First-principles data

Compound  Symmetry  Theory  Volume per atom [A^3/atom]  measured
La5Rh3  I-4  DFT (r2SCAN)  28  -
La1 N2 Sc1  R-3m  hybrid DFT (HSE06)  15  -
Al10 As4 S9  P6$_3$  r²SCAN+rVV10  22  -
Nb1 O4 Ti1  I4$_1$md  DFT (r2SCAN)  11  -
S1 Se1 W1  P-6m2  r²SCAN+rVV10  19  -
ordered Hg$_{0.125}$Zn$_{0.875}$Te  F-43m  hybrid DFT (HSE06)  30  -
Hg2In4O2SeS4Cl2  Pm  r²SCAN+rVV10  24  -
Fe3 Ni6 S8  R3m  DFT (r2SCAN)  15  -
B6 Be1 Ni2 Y3  Cmmm  DFT (r2SCAN)  11  -
Hf4Si3AsTe4  P21/m  DFT (r2SCAN)  23  -
HfZr5N4  C2/m  DFT (r2SCAN)  14  -
Al1 As2 Li1 Si7  P-3m1  DFT (r2SCAN)  21  -
Ir1 Pd2 Th1  P4/mmm  DFT (PBEsol)  18  -
LiAu3Ga4S8  Pmc21  r²SCANh  22  -
Cs3WPTe3  Pnma  r²SCAN+rVV10  43  -
F13 H7 Li6 Mg5 Rb4  Pmmm  r²SCAN+rVV10  11  -
O3 Sr1 Ti1  Ima2  DFT (r2SCAN)  12  O3 Sr1 Ti1 (Pm-3m): volume 11.91 Å³/atom (diffraction)
InV3O9  C2/c  r²SCAN+U  17  -
Ge2 P2 Sr3  P2$_1$/m  r²SCAN+rVV10  30  -
Mg3 N20 Sc1 Ti15  R3m  DFT (r2SCAN)  10  -
Ba1 La2 S5 Zn1  I4/mcm  DFT (r2SCAN)  24  volume 24.20 Å³/atom (diffraction)
C1 Re2 W2  P-3m1  DFT (r2SCAN)  13  -
CoPtO2  R-3m  DFT (r2SCAN)  10  -
Mg2AlN2  P-3m1  r²SCAN+rVV10  12  -